First-principles data

When KCdI (potassium cadmium iodide) (#129) is calculated with DFT-HSE06, the calculated smallest direct band-gap energy E_g,dir is 3.17 eV, the mass density is 2.74 g/cm3 and the formation energy with respect to competing phases is 342 meV atom⁻¹.
When NaBi(IO3)4 (Cc) is calculated with DFT-HSE06, the calculated smallest direct band-gap energy E_g,dir is 4.50 eV.
When BiAsSe3 (#160) is calculated with DFT-HSE06, the calculated smallest direct band-gap energy E_g,dir is 0.77 eV.
When SrH2 (strontium hydride) (#225) is calculated with DFT-HSE06, the calculated smallest direct band-gap energy E_g,dir is 4.03 eV.
When SmScO3 (Pnma) is measured, the optical gap is 5.55 eV (from extrapolating the direct absorption edge, at an unstated temperature, by spectroscopic ellipsometry, on a film). We ran DFT-HSE06 on SmScO3 (Pnma) (remark: 4f levels left out) and found that its calculated smallest direct band-gap energy E_g,dir is 6.23 eV.
When Cs2Sn2BrCl5 (#26) is calculated with DFT-HSE06, the calculated smallest direct band-gap energy E_g,dir is 2.88 eV and the calculated E_g^SOC is 2.75 eV.
Experimentally, BiBr0.5I0.5 (alloy, C2/m) has a band gap of 0.1 eV (77 K, laser ARPES on cleaved). We ran DFT-HSE06 on Bi2IBr (C2/m) and found that its calculated smallest direct band-gap energy E_g,dir is 1.07 eV.
When NaLi4InO4 (sodium lithium indium oxide) (#10) is calculated with DFT-HSE06, the calculated smallest direct band-gap energy E_g,dir is 4.83 eV.
When Sb7As5O18 (#7) is calculated with HSE06+D3, the calculated smallest direct band-gap energy E_g,dir is 3.34 eV, the mass density is 5.24 g/cm3 and the formation energy with respect to competing phases is 31 meV atom⁻¹.
In experiments on CdCl2 (R-3m), the band gap is 6.4 eV (single crystal, near-normal-incidence reflectance). When CdCl2 (cadmium chloride) (#166) is calculated with DFT-HSE06, the calculated smallest direct band-gap energy E_g,dir is 5.12 eV.
When Lu3GaO6 (Cmc21) is calculated with DFT-r2SCAN, the calculated smallest direct band-gap energy E_g,dir is 3.95 eV.
We ran DFT-HSE06 on Sr(PF6)F (#14) and found that its calculated smallest direct band-gap energy E_g,dir is 9.14 eV.